First-principles data

- O5SbTa (#15): r2SCAN energy of formation -2.26 eV/atom
- ordered Mg0.75Hg0.25Te (#215): r2SCAN+rVV10 energy of formation -0.80 eV/atom
- IO2F (P212121): r2SCAN+rVV10 energy of formation -0.75 eV/atom
- SrPdPt2O6 (strontium palladium platinum oxide) (#65): r2SCAN energy of formation -1.18 eV/atom
- C2MgNa2O6 (#148): r2SCAN energy of formation -2.04 eV/atom
- MnInCr4S8 (F-43m): r2SCAN energy of formation -1.02 eV/atom
- Cu2HgSe4Si (#121): r2SCAN energy of formation -0.35 eV/atom
- BaInO3 (Pm-3m): r2SCAN energy of formation -2.01 eV/atom
- CaY2O4 (calcium yttrium oxide) (#63): r2SCAN energy of formation -3.61 eV/atom
- Ca5Ta4O15 (calcium tantalum oxide) (#165): r2SCAN energy of formation -3.33 eV/atom
- Rb2CaH4 (I4/mmm): r2SCAN energy of formation -0.43 eV/atom
- brannerite O6Ti2U: r2SCAN+U energy of formation -3.44 eV/atom; vs experimental value: formation enthalpy = -2978 kJ/mol (for the composition U₀.₉₇Ti₂.₀₃O₆, at 298 K, by oxide melt solution calorimetry)
- BiSiTe3 (#148): r2SCAN+rVV10 energy of formation -0.22 eV/atom
- SmF3 (Pnma): r2SCAN energy of formation -4.49 eV/atom; vs experimental value: formation enthalpy = -1669 kJ/mol (298.15 K, calorimetry)
- Ba2LaBiO6 (barium lanthanum bismuth oxide) (#201): r2SCAN energy of formation -2.59 eV/atom
- Nb3Te2 (I4/mmm): r2SCAN+rVV10 energy of formation -0.42 eV/atom
- Ti6CN2 (P42/mnm): r2SCAN energy of formation -1.23 eV/atom
- AgGeP3Si (#8): r2SCAN energy of formation -0.08 eV/atom
- Ba2NdRuO6 (barium neodymium ruthenium oxide) (#12): r2SCAN energy of formation -2.65 eV/atom
- Bi2PdO4 (bismuth palladium oxide) (#130): r2SCAN energy of formation -1.10 eV/atom
- Ba3AlP3 (barium aluminum phosphide) (#64): r2SCAN+rVV10 energy of formation -1.25 eV/atom
- F2GeO4V2 (#62): r2SCAN+U energy of formation -2.56 eV/atom
- Na2CrH2F8 (C2/m): r2SCAN+U energy of formation -2.54 eV/atom
- BaIr4S8 (C2/m): r2SCAN energy of formation -0.84 eV/atom
- CaBi2O6 (P42/mnm): r2SCAN energy of formation -1.45 eV/atom
- barium vanadium sulfide (#9): r2SCAN energy of formation -1.67 eV/atom
- tungsten oxytetrafluoride (#79): r2SCAN+rVV10 energy of formation -2.81 eV/atom; vs experimental value: WOF4 (C2/m): formation enthalpy = -1414.5 kJ/mol (298 K)
- lead titanate (#148): r2SCAN+rVV10 energy of formation -2.56 eV/atom; vs experimental value: PbTiO3 (macedonite, P4mm): formation enthalpy = -1198.7 kJ/mol, or -2.4847 eV/atom (298.15 K)
- CaLaGaO4 (calcium lanthanum gallium oxide) (#62): r2SCAN energy of formation -3.05 eV/atom
- BHf4N3 (#221): r2SCAN energy of formation -1.67 eV/atom
- HfZrS6 (Pm): r2SCAN+rVV10 energy of formation -1.42 eV/atom
- Ag3Hg2In3Te8 (silver mercury indium telluride) (#81): r2SCAN+rVV10 energy of formation -0.28 eV/atom